First-principles data

Cs₂CdPbBr₆ [No. 225] was studied in PBEsol, where its stiffness matrix element C44 equals 6.19 GPa, its Poisson's ratio (Hill) equals 0.331, its polycrystalline longitudinal sound velocity equals 2.814 km s⁻¹, its vt (polycrystal) equals 1.416 km s⁻¹ and its elastic Debye temperature θD equals 142.4 K.

Bi3MnNbO9 [P21] was studied in r2SCAN, where its maximum local spin moment equals 2.820 μ_B.

Experimentally, GaAs0.5P0.5 (alloy, F-43m) has a smallest direct gap of 2.04 eV (polycrystal, 1e+17 carriers per cm³, 300 K, electroreflectance). CuAu-ordered GaAs₀.₅P₀.₅ (+1% equibiaxial strain in (001)) was studied in LDA, where its calculated minimum vertical band gap equals 0.474 eV.

Within PBEsol, RuSi (ruthenium monosilicide) [No. 198] (using the FeSi cell parameters) (remark: without LO-TO splitting) is found to have a top zone-centre optical mode of 570 cm^-1.

Zn₄V₂O₉ [No. 165] was studied in r2SCAN, where its maximum local spin moment equals 0.000 μ_B.

When YFe2Si2 (I4/mmm) is measured, a = 3.923, c = 9.951 Å (powder X-ray diffraction). Within PBEsol, YFe2Si2 [I4/mmm] is found to have a density of 5.888 g/cm^3, a mean distance to the closest neighbouring atom of 2.404 Å, an a-axis lattice constant of 3.918 Å, a c of 9.435 Å and an average distance from the Fe site to its 4 nearest neighbors of 2.243 Å.

LaCuCoSn2 [P4/nmm] was studied in PBE, where its atomic volume equals 21.1 A^3/atom.

Tl₅Sb₄Bi [No. 119] was studied in PBE (remark: without LO-TO splitting), where its top zone-centre optical mode equals 129 cm^-1.